DFT results

BiSb3Se4Te2 [R3m, #160]; r2SCAN+rVV10; lattice constant a 4.148 Å; lattice constant c 59.09 Å; density 6.480 g/cm³; mean distance to the nearest neighbour 2.890 Å
Mg2NiGa3 [Pmm2], on the lattice of Mg2PdGa3; r2SCAN; density of states within about 0.2 eV of the Fermi level 0.346 states/eV per atom
Cd2SeTe [R3m], +1% uniaxial strain along [0001]; HSE06; theoretical band gap 1.00 eV
PbSnSeTe [Pmn21, #31]; rVV10 (remark: without LO-TO splitting); top optical phonon 159 cm⁻¹
intermetallic NbW [Cmmm, #65], at 10 GPa; PBEsol+DMFT; largest lasting moment of a d shell in the paramagnet 0.000 μB; largest instantaneous moment of a d shell 1.705 μB; mass enhancement of the quasiparticles 1.042
magnesium zinc oxide (MgZnO2) [P-4m2, #115]; B3LYP; theoretical band gap 3.87 eV [observed: MgZnO2 (alloy, P63mc): band gap = 4.5 eV (film)]
intermetallic TiCuAl5 [P4/mmm, #123]; r2SCAN; resistivity at 300 K 21.7 μΩ cm
intermetallic NbCo4Al [F-43m, #216]; LDA; volume 11.5 Å³ per atom
kagome FeGe; HSE06; volume 15.6 Å³ per atom [observed: FeGe (P213): volume = 12.89 Å³/atom (diffraction)]
intermetallic V2ZnPd5 [I4/mmm, #139]; LDA; net moment 0.53 μB per atom
PS [C2/c], at 4 GPa; r2SCAN+D3(BJ) (remark: without LO-TO splitting); top optical phonon 481 cm⁻¹
zirconium vanadium copper germanide (ZrVCu2Ge4) [P4mm, #99]; PET-OMAD-S (machine-learned potential) (remark: without LO-TO splitting); top optical phonon 259 cm⁻¹